With DFT-PBEsol, we obtain for PtPdNi₂Si₂(112̄0) surface [P3m1] (5.8 Å film) an electronic density of states near the Fermi level (within about 0.2 eV) of 0.529 states/eV per atom.
With DFT-PBE, we obtain for neutral interstitial Al in AgCd₂AlTe₄ [Pmm2] (32-atom cell, from the pure elements) (remark: doubtful: it includes the strain energy of another functional's geometry) an E_f of 1.28 eV.
With DFT-r2SCAN, we obtain for In₃GaP₂As₂ [Fmm2] a volume per atom of 25.6 Å3/atom.
With DFT-r2SCAN, we obtain for PtPdSi2 [Pmc21] an electronic density of states near the Fermi level (within about 0.2 eV) of 0.225 states/eV per atom.
With DFT (LDA), we obtain for SnSi₄C₅ [P3m1] a calculated widest band gap in the vicinity of the Fermi level of 0.953 eV and a calculated electronic gap between occupied and empty levels of 0.953 eV.
With HSE06@PBE, we obtain for BeZnSe₂ [R3m] a calculated widest band gap in the vicinity of the Fermi level of 3.308 eV and a calculated electronic gap between occupied and empty levels of 3.308 eV.
With MACE-MPA-0+D3(BJ) (machine-learned potential), we obtain for YTaO₄ [P2₁] an E_f of -3.41 eV/atom. As measured, YTaO4 (M' monoclinic, P2/c) has a formation enthalpy of -2067 kJ/mol, or -3.571 eV/atom (powder, 298 K, oxide melt solution calorimetry with literature oxide enthalpies).
With DFT-PBE, we obtain for RuNiSi2 [Pmn21] a lattice constant a of 3.048 Å, a unit-cell parameter b of 5.464 Å and a lattice parameter c of 6.246 Å.
Calculations on Sb substituting for Sn in SnGeSiN4 [Cm] (1 in 4) with rSCAN yield a calculated widest band gap in the vicinity of the Fermi level of 1.258 eV and a calculated electronic gap between occupied and empty levels of 0.000 eV.
With rev-vdW-DF2, we obtain for Hf₂CN(010) surface [C2/m] (6.5 Å film) (remark: doubtful: it includes the strain energy of another functional's geometry) a surface energy γ of 3.68 J m-2.
Calculations on SiGe(001) surface [C2/m] (13.4 Å film, hydrogen-capped) with DFT-PBEsol yield a nucleus-to-nucleus film thickness excluding hydrogen atoms of 13.12 Å and a shortest distance between non-H atoms of 2.353 Å.
Calculations on Cd₂Zn₃S₃Te₂ [R3m] with PET-OMat-S (machine-learned potential) yield a c44 of 18.55 GPa, a Poisson's ratio (Voigt–Reuss–Hill average) of 0.320, a longitudinal acoustic velocity (polycrystalline average) of 3.883 km s⁻¹, a polycrystalline transverse sound velocity of 1.997 km s⁻¹ and a Debye temperature (elastic) of 224.2 K.
With DFT (LDA), we obtain for sudburyite (PdSb) an electronic density of states near the Fermi level (within about 0.4 eV) of 0.435 states/eV per atom.
Calculations on HfZrN₂S [Cm] with DFT-r2SCAN yield an orientationally averaged effective hole mass (harmonic average) of 0.492 m_e.
With DFT (LDA), we obtain for a (001)-cut slab of Pd (about 10 Å thick) a calculated VBM–CBM gap of 0.00 eV.
Calculations on WMoSi₄(010) surface [Pmmn] (7.9 Å film) with DFT-PBE yield a nearest-neighbor distance averaged over all atoms of 2.546 Å, a geometric slab thickness excluding atomic radii of 6.342 Å and a closest atom–atom distance of 2.534 Å.